First-principles data

When NiGeO$_3$ (R32, rhombohedral) (R32 atomic arrangement with 88% mixed pairs) is calculated with GGA-PBEsol (remark: not the ground state), the volume per atom is 9 Å³/atom. Experiment gives Ta (P-421m) a volume of 18.44 Å³/atom (295 K, diffraction). When A15 tantalum is calculated with MACE-MPA-0 (machine-learned potential), the volume per atom is 19 Å³/atom.